## orthorhombic In2S3 [Pbcn]
r2SCAN+rVV10 results
V/N: 21.4 Å³ per atom
lab value: In2S3 (R-3c): volume = 21.83 Å³/atom (diffraction)

## Li19Nb3Ru2Te6 [P4mm]
PBEsol results
V/N: 20.2 Å³ per atom

## hexagonal CsTmS2 [P6_3/mmc]
r2SCAN+rVV10 results
V/N: 27.6 Å³ per atom

## orthorhombic ordered K0.5Na0.5ZnP [Pmma]
rev-vdW-DF2 results
V/N: 22.3 Å³ per atom

## KScCr2O8 [P-3]
r²SCAN results
V/N: 16.1 Å³ per atom

## orthorhombic Pt3V2Se8 [Pbam]
r²SCAN results
V/N: 22.0 Å³ per atom

## Th2GeAs [R-3m]
r²SCAN results
V/N: 27.8 Å³ per atom

## tetragonal SrIrGe3 [I4mm]
r²SCAN results
V/N: 20.3 Å³ per atom

## tetragonal LiScSiAs [P4/nmm]
r²SCAN results
V/N: 17.0 Å³ per atom

## orthorhombic La2AcIn [Cmcm]
r2SCAN+rVV10 results
V/N: 34.0 Å³ per atom

## orthorhombic Be2Os(CN)6 [Immm]
r2SCAN+rVV10 results
V/N: 18.7 Å³ per atom

## monoclinic TaNb4Sb2Te2 [C2/m]
r2SCAN+rVV10 results
V/N: 21.5 Å³ per atom